In3Te (space group R-3m), neutral H interstitial, 28-atom cell, from the pure elements / r2SCAN+rVV10+SOC / defect formation energy 1.0 eV
Mo1 S5 Te3 W3 (space group Cm, No. 8) / PBEsol+DMFT / max. long-lived d moment (PM state) 0.044 μ_B / largest instantaneous d-shell magnetic moment 1.739 μ_B
Al3 As5 In3 P1 (space group Pm, No. 6), Al-site Si (next to 3 As and 1 P), 1 in 6 / DFT (r2SCAN) / energy of substitution 2.1 eV
Ag3Cu (space group P4/nmm) / r2SCAN+SOC / average DOS within approximately ±0.2 eV of the Fermi level 0.277 states/eV per atom
SrPd2Bi2 (space group P-1), neutral Pd interstitial, 30-atom cell, from the pure elements / rev-vdW-DF2 (remark: doubtful: it includes the strain energy of another functional's geometry) / defect formation energy 0.3 eV
Pt3 Si2 Sr1 (space group P63/mmc, No. 194) / r2SCAN+rVV10 (remark: doubtful) / average DOS within approximately ±0.4 eV of the Fermi level 0.400 states/eV per atom
CsBrCl2 (cesium dichlorobromide) (space group P63/mmc, No. 194) / DFT (r2SCAN) / E_f -1.2 eV atom⁻¹
orthorhombic palladium disulfide / DFT (r2SCAN) (remark: doubtful: the gap is so narrow that the bands may be crossed or inverted) / calculated band gap 0.1 eV; vs expt.: band gap = 0.7 eV
Sc4AuGa3 (space group P4/mmm) / DFT (PBEsol) / c33 111.7 GPa / c44 66.79 GPa / Hill-averaged Poisson ratio 0.317 / vL (polycrystal) 4.651 km s⁻¹ / transverse wave speed cT in a polycrystalline solid 2.407 km s⁻¹ / θD^el 304.0 K
Nb5 Ni2 V1 (space group P-4m2, No. 115) / DFT (r2SCAN) / atomic volume 16 A^3/atom
S7 Se1 Zr4 (space group Cm, No. 8), free-standing 2D crystal, 3 layers / rVV10 / calculated band gap 0.9 eV
(110)-oriented Ca4 Mg1 surface (space group P-421c, No. 114), 14.9 Å film / vdW-DF2 / average DOS within approximately ±0.2 eV of the Fermi level 1.329 states/eV per atom
Ga1 In1 Sb2 Se2 Te4 (space group Pm, No. 6) / DFT-LDA (remark: doubtful: it includes the strain energy of another functional's geometry) / energy relative to the composition-weighted average of InSbSeTe2 and GaSbSeTe2 in their R3m forms 11.22 meV/atom
(11-20)-oriented Ga1 Mg1 surface (space group P-6m2, No. 187), 4.7 Å film / r2SCAN+SOC / vacuum work function 3.9 eV
Be17 Zr2 (space group R-3m, No. 166), neutral Zr vacancy defect, 38-atom cell / DFT (r2SCAN) / average DOS within approximately ±0.4 eV of the Fermi level 0.170 states/eV per atom
Hf3ZrS2Se6, neutral Hf vacancy (site 3 of 3) in a sheet, 36-atom cell, from the pure elements / MACE-MPA-0+D3(BJ) (machine-learned potential) / defect formation energy 6.3 eV
KNaZnO2 (space group C2/c), (001) surface, 8.9 Å film / SCAN+rVV10 / EA 1.8 eV
Ba4SeTe3 (space group Pmmm), neutral Ba vacancy (site 3 of 3), 32-atom cell, from the pure elements / hybrid DFT (HSE06) (remark: doubtful: it includes the strain energy of another functional's geometry) / defect formation energy 7.0 eV
Ag2 Co3 Cu3 (space group Cm, No. 8), neutral Cu antisite on the Co site (next to 2 Ag, 4 Co and 6 Cu), 24-atom cell / DFT (PBEsol) / average DOS within approximately ±0.4 eV of the Fermi level 0.981 states/eV per atom / DOS spin polarization near EF -66.58 % / net spin magnetization integrated over the cell 13.2 μ_B / largest atomic spin magnetic moment 1.691 μ_B
ZrSe3 (zirconium triselenide) (space group P21/m, No. 11), free-standing 2D crystal, 1 layer / DFT-LDA / IP 5.4 eV
(001)-oriented C1 In2 Ti4 surface (space group I41/amd, No. 141), 19.1 Å film / r2SCAN+rVV10 / surface energy per unit area 1.4 J m-2
(001)-oriented Ca1 Co1 F4 surface (space group I41/a, No. 88), 10.9 Å film / PBEsol+U (remark: doubtful: it includes the strain energy of another functional's geometry) / surface energy per unit area 0.7 J m-2
Ni1 Si2 Sr1 (space group R3m, No. 160) / DFT (PBEsol) / θD^el 392.9 K
(010)-oriented Al2 Ga1 In1 N4 surface (space group C2/m, No. 12), 4.5 Å film / DFT (r2SCAN) / vacuum work function 4.6 eV
Ag1 Au4 Pd4 (space group I4/mmm, No. 139) / r2SCAN+SOC (remark: doubtful: it includes the strain energy of another functional's geometry) / E_f -0.1 eV atom⁻¹
(100)-oriented Al2 As2 Ga3 Sb3 surface (space group I-4m2, No. 119), 6.3 Å film / hybrid DFT (HSE06) (remark: doubtful: the cells may differ in a second way, such as a distortion that only some of them made, so their differences needn't come from the stated change) / film thickness t from the outermost nuclear positions 4.876 Å
Ag1 Cs4 Li3 Te8 Ti2 (space group C2, No. 5) / PET-MAD-S 1.6 (machine-learned potential) / E_f -1.1 eV atom⁻¹
W7Cr6 (space group R-3m) / hybrid DFT (HSE06) / calculated band gap 0.0 eV
Hf2 S4 Se2 Ta1 (space group P3m1, No. 156) / DFT (r2SCAN) / average DOS within approximately ±0.4 eV of the Fermi level 0.256 states/eV per atom
Cu2 S4 V1 (space group P-42m, No. 111) / r2SCAN+D3(BJ) / average DOS within approximately ±0.2 eV of the Fermi level 0.772 states/eV per atom
Hf1 N4 V3 (space group Pm-3m, No. 221) / DFT-LDA / average DOS within approximately ±0.4 eV of the Fermi level 0.865 states/eV per atom
N2 Sc1 Y1 (space group P2/m, No. 10), N-site P (site 2 of 4), 1 in 12 / N12 (remark: doubtful: it includes the strain energy of another functional's geometry) / energy of substitution 1.9 eV